Simulation summary

With PBE+U, we obtain for strontium nickel oxide (Sr3Ni2O5) (Cm) a lattice parameter along the a axis of 21.63 angstrom, a b of 3.911 angstrom, a lattice parameter c of 3.517 angstrom and a conventional unit cell angle β of 99.40 degrees.
Calculations on NaCuHBr2 (Pmmm) (at 5 GPa) with PBE yield a lattice parameter along the a axis of 3.420 angstrom, a b of 3.598 angstrom, a lattice parameter c of 7.016 angstrom, a D_calc of 4.758 g/cc, an average distance from each atom to its closest neighbor of 2.307 angstrom and a mean distance between the copper site and the 2 closest atoms of 1.710 angstrom.
With PBE, we obtain for titanium tungsten silver sulfide (TiWAg2S4) (P3m1) (at 1 GPa) a lattice parameter along the a axis of 3.241 angstrom, a lattice parameter c of 15.74 angstrom, a D_calc of 6.676 g/cc and an average distance from each atom to its closest neighbor of 2.444 angstrom.
When unstrained Li3P (Na3As type, P63/mmc) is measured, the density is 1.43 g/cm³ (298 K). When unstrained Li3P (P63/mmc) is measured, a = 4.254 Å (293 K, powder X-ray diffraction). Calculations on hexagonal Li3P (P63/mmc) (+1% biaxial strain in the (0001) plane) with PBEsol yield a lattice parameter along the a axis of 4.272 angstrom, a lattice parameter c of 7.551 angstrom, a D_calc of 1.442 g/cc, an average distance from each atom to its closest neighbor of 2.490 angstrom, a minimum first-shell coordination distance d_min of P of 2.466 angstrom and a maximum distance from P to its first-shell neighbors of 2.768 angstrom.